Within DFT-HSE06, a $\mathrm{V_{Ni}}^{×}$ center (site 4 of 6) in monoclinic Ni$_{6}$Pt$_{2}$Ge$_{3}$Si$_{5}$ (space group Pm, no. 6) (pure-element reservoirs, 32-atom supercell) (remark: doubtful: it includes the strain energy of another functional's geometry) is found to have a formation enthalpy of 2.08 eV.

Within DFT (LDA), tetragonal In$_{3}$RhMg$_{12}$ (space group P4/mmm, no. 123) is found to have a DOS within ~0.4 eV of E$_{F}$ of 0.441 states/eV per atom.

Within r2SCAN+D3(BJ), YTaN2O (space group Pmc21) is found to have a calculated lowest direct bandgap of 3.034 eV. Experiment gives YTaN2O (alloy, Pnma) a band gap of 2.1 eV (diffuse reflectance).

The (110) surface of W5As4 (space group I4/m) (13.6 Å film) was studied in HISS, where its DOS within ~0.2 eV of E$_{F}$ equals 0.374 states/eV per atom.